Simulation summary

Task: estimate the DFT-PBEsol result for Li8Cu (space group I4/mmm) (-1% biaxial strain in the (100) plane).
Answer: volume 17.2 Å³ per atom

Q: What does Stillinger-Weber (force field) give for hexagonal CdTe (+1.5% [0001]/[11-20] shear strain)?
A: The energy relative to the unstrained structure is 0.342 meV per atom and the shearing stress is 0.212 GPa.

Task: estimate the rMS-RPBEl result for Ge1 Pb1 Si1 (space group P-3m1) (remark: doubtful: it includes the strain energy of another functional's geometry).
Answer: E_form 0.19 eV per atom

Task: estimate the DFT (LDA) result for KUCuSe3 (space group Cmcm).
Answer: total magnetic moment per atom 0.33 Bohr magnetons per atom

Task: estimate the DFT-HSE06 result for Ga1 O4 V1 (space group Cmcm) (uniaxially strained by -0.75% along [100]).
Answer: cell length a 5.526 angstrom, length of lattice vector b 8.270 angstrom, cell length c 6.069 angstrom, volumetric mass density 4.422 g/cc, mean distance to the closest neighbouring atom 1.740 angstrom and shortest O–neighbor distance in the first coordination shell 1.640 angstrom

Q: What does DFT-PBEsol give for Ga2 Mo1 (space group P6222) (ε_biax = -1.5% in the (0001) plane)?
A: The calculated VBM–CBM gap is 0.00 eV.

Task: estimate the DFT-PBEsol result for Bi1 Ca2 La1 O6 (space group R-3).
Answer: minimum optical phonon frequency ω_min at the Γ point (imaginary modes negative) 126.9 cm-1

Task: estimate the MACE-MPA-0 (machine-learned potential) result for Co5 Si3 U1 (space group P4/mmm) (ε_biax = +0.75% in the (001) plane).
Answer: energy relative to the unstrained structure 0.690 meV per atom and mean in-plane normal stress in the tension-positive convention 1.159 GPa

Task: estimate the DFT-HSE06 result for F4 Nb3 O8 Sb1 (space group Pmm2).
Answer: E_form -2.67 eV per atom

Task: estimate the DFT-r2SCAN result for Cu2 Ir2 Ru3 (space group R-3m).
Answer: volume 13.3 Å³ per atom

Task: estimate the PBEsol+SOC result for CaNbO3 (space group Pm-3m) (on the lattice of CaVO3).
Answer: density of states N(E) averaged over approximately E_F ± 0.2 eV 0.192 states/eV per atom

Q: What does DFT-r2SCAN give for As1 In1 La1 Se4 Tl1 (space group P2/m)?
A: The volumetric mass density is 6.083 g/cc, the mean distance to the closest neighbouring atom is 2.930 angstrom, the cell length a is 7.289 angstrom, the length of lattice vector b is 4.185 angstrom, the cell length c is 7.974 angstrom and the lattice parameter β (conventional cell) is 107.7 degrees.

Task: estimate the DFT-HSE06 result for Al1 Sn1 Ta4 (space group I422) (fixed Ta4AlGe cell).
Answer: calculated VBM–CBM gap 0.00 eV

Experimentally, unstrained S (Fddd) has a volume of 25.76 Å³/atom (298 K, diffraction).
Task: estimate the r2SCAN+D3(BJ) result for S (space group P21/c) (uniaxially strained by -1.2% along [001]).
Answer: volume 25.0 Å³ per atom

Task: estimate the DFT-r2SCAN result for N6 Ta1 Ti1 W4 (space group P-6m2).
Answer: calculated VBM–CBM gap 0.00 eV

Task: estimate the PBEsol+D3(BJ) result for Cs1 F6 K1 Sn1 (space group P312) (remark: doubtful: it relaxed to a cell whose proportions differ from the given one's by over 8%).
Answer: hole effective mass (harmonic mean over directions) 3.024 m₀

Task: estimate the DFT-PBEsol result for Au1 Co1 Cu1 Ni2 (space group P4mm).
Answer: cell length a 2.649 angstrom, cell length c 17.07 angstrom, volumetric mass density 12.11 g/cc, mean distance to the closest neighbouring atom 2.483 angstrom, shortest Au–neighbor distance in the first coordination shell 2.649 angstrom and longest Au bond length in the first coordination shell 2.713 angstrom

Task: estimate the PET-OMat-S (machine-learned potential) result for Ba2Bi2O5 (space group Ima2) (-3% biaxial strain in the (001) plane).
Answer: volume 19.6 Å³ per atom

Q: What does DFT-HSE06 give for CoPt3 (space group P4/nmm) (on the lattice of CoMn3)?
A: The calculated VBM–CBM gap is 0.00 eV.

Q: What does GW (G₀W₀@r2SCAN) give for Ga2 N7 Sc3 Y2 (space group R3m) (fixed Sc3In2Ga2N7 cell)?
A: The calculated VBM–CBM gap is 0.94 eV.

Q: What does PBE0 give for Pb2 S1 Sn4 Te5 (space group P3m1) (remark: doubtful: the cells may differ in a second way, such as a distortion that only some of them made, so their differences needn't come from the stated change)?
A: The calculated VBM–CBM gap is 0.94 eV.

Task: estimate the PBEsol+SOC result for Fe2 Ni9 Pb1 (space group P4/mmm).
Answer: total magnetic moment per atom 0.84 Bohr magnetons per atom

Q: What does DFT-r2SCAN give for Bi4 Cd3 Cu4 Pb1 (space group P-43m)?
A: The calculated VBM–CBM gap is 0.00 eV.

Task: estimate the r2SCAN+rVV10 result for P1 Te1 (space group Cmcm).
Answer: density of states N(E) averaged over approximately E_F ± 0.2 eV 0.433 states/eV per atom

Q: What does WC give for Al1 Bi2 O6 Ru1 (space group R-3)?
A: The density of states N(E) averaged over approximately E_F ± 0.2 eV is 0.458 states/eV per atom, the spin polarization near the Fermi level is -85.95 % and the largest atomic spin magnetic moment is 0.693 μ_B.

Q: What does mBEEF give for Ti4CrN4 (space group I4/m)?
A: The total magnetic moment per atom is 0.14 Bohr magnetons per atom.

Task: estimate the DFT-r2SCAN result for Al3 Co1 Cu8 Ti4 (space group P4/mmm) (under biaxial strain of +1.6% in the (001) plane, other dimensions fixed).
Answer: density of states N(E) averaged over approximately E_F ± 0.4 eV 0.558 states/eV per atom, spin polarization near the Fermi level 5.84 % and largest atomic spin magnetic moment 1.843 μ_B

Task: estimate the DFT-PBEsol result for Al10 Ti1 W1 (space group P312).
Answer: minimum optical phonon frequency ω_min at the Γ point (imaginary modes negative) 125.2 cm-1

Q: What does TASK give for Cr1 Fr1 S2 (space group R-3m) (↑↑↓↓)?
A: The total magnetic moment per atom is 0.00 Bohr magnetons per atom.

Task: estimate the DFT-r2SCAN result for Pb1 Sn2 Te3 (space group Immm).
Answer: calculated VBM–CBM gap 0.37 eV

Task: estimate the DFT-PBEsol result for Ag1 Ca1 Te2 (space group P4/mmm) (fixed CaAgSe2 cell).
Answer: calculated VBM–CBM gap 0.00 eV

Q: What does DFT-PBEsol give for Nb3CoNi2Si3 (space group P3m1) (+1% biaxial strain in the (0001) plane, other dimensions held) (remark: doubtful: the average over energy may be far from the value at the Fermi level itself, and can even change the other way)?
A: The density of states N(E) averaged over approximately E_F ± 0.2 eV is 0.519 states/eV per atom.